RbTiO2 in R-3m was studied in r2SCAN, where its shear modulus G equals 61 GPa and its elastic modulus equals 155 GPa.

Ir₃Si₅ in P2₁/c was studied in r2SCAN, where its shear modulus G equals 119 GPa and its elastic modulus equals 298 GPa.

wolframite-type scandium tantalate was studied in r2SCAN, where its shear modulus G equals 79 GPa and its elastic modulus equals 209 GPa.

Within r2SCAN, BiPt₅Y₁₀ in P4/nbm is found to have a shear modulus G of 17 GPa and an elastic modulus of 47 GPa.

Pt₅Y₃Se in I4/mmm was studied in r2SCAN, where its shear modulus G equals 56 GPa and its elastic modulus equals 145 GPa.

Ni₁₁Mg₆CuO₁₈ in P1̄ was studied in r2SCAN+U, where its shear modulus G equals 111 GPa and its elastic modulus equals 279 GPa.

Within r2SCAN+rVV10, Li₄P₂Se₆ in C2/m is found to have a shear modulus G of 17 GPa and an elastic modulus of 41 GPa.

Within r2SCAN, Hf₃C₂P₂ in P3̄m1 is found to have a shear modulus G of 106 GPa and an elastic modulus of 266 GPa.

Within r2SCAN+rVV10, BC2N in Pmm2 is found to have a shear modulus G of 462 GPa and an elastic modulus of 1011 GPa. Experimentally, BC2N (cubic (c-BC2N)) has a shear modulus of 238 GPa (polycrystal, nanostructure, nanocrystalline, Brillouin scattering).

Within r2SCAN+rVV10, VPtKO₄ in C2/m is found to have a shear modulus G of 15 GPa and an elastic modulus of 39 GPa.

La5CuSb3 in P63/mcm was studied in PBEsol, where its shear modulus G equals 26 GPa and its elastic modulus equals 68 GPa.

Cr₂GaO₅ in Cmcm was studied in r2SCAN+rVV10, where its shear modulus G equals 80 GPa and its elastic modulus equals 213 GPa.

Within r2SCAN, spinel lithium molybdate is found to have a shear modulus G of 40 GPa and an elastic modulus of 101 GPa.

calcite-type indium borate was studied in r2SCAN, where its shear modulus G equals 77 GPa and its elastic modulus equals 202 GPa.

Ca3Lu2Ge5 in Pnma was studied in r2SCAN, where its shear modulus G equals 47 GPa and its elastic modulus equals 113 GPa.

Within r2SCAN, PdY₈Sr₃F₃₂ in Cm is found to have a shear modulus G of 36 GPa and an elastic modulus of 91 GPa.

Within r2SCAN, In₂NaK₅NHS₅ in P1 is found to have a shear modulus G of 10 GPa and an elastic modulus of 25 GPa.

Within r2SCAN+rVV10, NiPd3Te4Se4 in P3m1 is found to have a shear modulus G of 27 GPa and an elastic modulus of 72 GPa.

Zr₂CN in R3̄m was studied in PBEsol, where its shear modulus G equals 181 GPa and its elastic modulus equals 439 GPa.

Within r2SCAN, Al₈Ba₃RaO₁₆ in P3̄1m is found to have a shear modulus G of 44 GPa and an elastic modulus of 115 GPa.

Ho₂Ba₃O₅Cl₂ in I4/mmm was studied in r2SCAN, where its shear modulus G equals 36 GPa and its elastic modulus equals 93 GPa.

Al₂Ga₂GeSb₂Te in C2 was studied in r2SCAN+rVV10, where its shear modulus G equals 33 GPa and its elastic modulus equals 82 GPa.

WLi₄O₅ in P1̄ was studied in r2SCAN+U, where its shear modulus G equals 61 GPa and its elastic modulus equals 151 GPa.

Within r2SCAN+rVV10, Be₄Sb₅I in I4̄ is found to have a shear modulus G of 34 GPa and an elastic modulus of 83 GPa.

Within r2SCAN+rVV10, wurtzite CdSe in P63mc is found to have a shear modulus G of 14 GPa and an elastic modulus of 39 GPa. As measured, it has a shear modulus of 15.3 GPa and a Young's modulus of 50 GPa.

Mg₆B₁₄O₃₀S in F23 was studied in r2SCAN, where its shear modulus G equals 96 GPa and its elastic modulus equals 239 GPa.

Nd2Pd2Pb in P4/mbm was studied in r2SCAN, where its shear modulus G equals 30 GPa and its elastic modulus equals 81 GPa.

La12W4O25Cl10 in P1 was studied in r2SCAN+rVV10, where its shear modulus G equals 51 GPa and its elastic modulus equals 128 GPa.

Within r2SCAN, Hf₃YCa₂Sb₆ in C2/m is found to have a shear modulus G of 42 GPa and an elastic modulus of 104 GPa.

Within r2SCAN, VZr₂YO₈ in I4̄ is found to have a shear modulus G of 47 GPa and an elastic modulus of 130 GPa.

tetratantalum hafnium pentacarbide in I4/m was studied in r2SCAN, where its shear modulus G equals 226 GPa and its elastic modulus equals 550 GPa. In the lab, Ta0.8Hf0.2C (alloy, Fm-3m) shows a Young's modulus of 484 GPa (nanoindentation).

Within r2SCAN, Sc8Zr4Co2Ru3Al in Immm is found to have a shear modulus G of 42 GPa and an elastic modulus of 109 GPa.